DFT (PBEsol) run on monoclinic Hf4PtSi3 (Pm, monoclinic), (001) in-plane biaxial strain of +4.5% finished: theoretical band-gap energy = 0.00 eV
HSE06@PBE run on tetragonal AgCsF2 (P4/mmm, tetragonal) finished: theoretical band-gap energy = 3.38 eV
r2SCAN+rVV10 run on trigonal B3P2Sb (P3m1, trigonal) finished: theoretical band-gap energy = 0.37 eV
RPBE run on triclinic AlCsO4Si (P1, triclinic) finished: theoretical band-gap energy = 4.31 eV
rev-vdW-DF2 run on GeSb2Se4, 2D form, uniaxial ΔL/L0 = -1% along the in-plane direction orthogonal to a shortest lattice vector (remark: doubtful: the gap is so narrow that the bands may be crossed or inverted) finished: theoretical band-gap energy = 0.10 eV
rSCAN run on PtFe3 (P4/mmm), on the lattice of MnFe3 finished: theoretical band-gap energy = 0.00 eV
revTPSS run on trigonal AlGaInP3 (P3m1, trigonal) finished: theoretical band-gap energy = 1.17 eV
DFT (PBE) run on tetragonal HfO4Zr (P4/mmm, tetragonal) finished: theoretical band-gap energy = 3.43 eV
PBE0@PBE run on LiF2H (R-3m), +1% biaxial strain in the (0001) plane finished: theoretical band-gap energy = 11.02 eV
HSE06 hybrid DFT run on trigonal AlGaN2 (P3m1, trigonal), P3m1 ordering, 17% unlike pairs finished: theoretical band-gap energy = 3.73 eV
DFT (PBEsol) run on orthorhombic Sn4TiW (Fdd2, orthorhombic), biaxially strained by +4.5% in the (001) plane, cell otherwise fixed finished: theoretical band-gap energy = 0.00 eV
GW (G0W0 from PBE) run on cubic CdTe, +1% [111] uniaxial strain, lateral dimensions fixed finished: theoretical band-gap energy = 1.41 eV; vs observed: unstrained CdTe (zincblende, F-43m): band gap = 1.56 eV (300 K)
revPBE run on B2NP (Cm), +1.5% biaxial strain in the (001) plane finished: theoretical band-gap energy = 1.05 eV
DFT (PBE) run on CdCl2, 2D form finished: theoretical band-gap energy = 3.89 eV
vdW-DF-cx run on Se2Ti, 2D form, ε_biax = -3% in plane finished: theoretical band-gap energy = 0.00 eV
TPSS run on tetragonal Os2Si2Th (I4/mmm, tetragonal), uniaxial strain ∥ [001]: +3% finished: theoretical band-gap energy = 0.00 eV
PBE0 run on TeI2 (P42/mnm) finished: theoretical band-gap energy = 2.00 eV
WC run on monoclinic As3GaIn5Sb3 (Cm, monoclinic) finished: theoretical band-gap energy = 0.00 eV
HSEsol run on trigonal ClPZn2 (P3m1, trigonal), (0001) in-plane biaxial strain of -3.6% finished: theoretical band-gap energy = 0.00 eV
PW91 run on monoclinic Cd2O7P2 (C2/m, monoclinic) finished: theoretical band-gap energy = 2.91 eV
DFT (PBE) run on orthorhombic InNi2Sb (Pmma, orthorhombic), uniaxial strain ∥ [001]: -2% finished: theoretical band-gap energy = 0.00 eV
DFT (PBE) run on monoclinic CuNa2O6Si2 (P21/c, monoclinic) (remark: doubtful) finished: theoretical band-gap energy = 1.04 eV
PBE0@PBE run on trigonal AsGa2P (P3m1, trigonal) finished: theoretical band-gap energy = 2.29 eV; vs observed: AsGa2P (alloy, F-43m): band gap = 2.0 eV (300 K)
DFT (PBE) run on monoclinic AgAlMo2O8 (P2, monoclinic), (001) in-plane biaxial strain of -1.5% finished: theoretical band-gap energy = 0.93 eV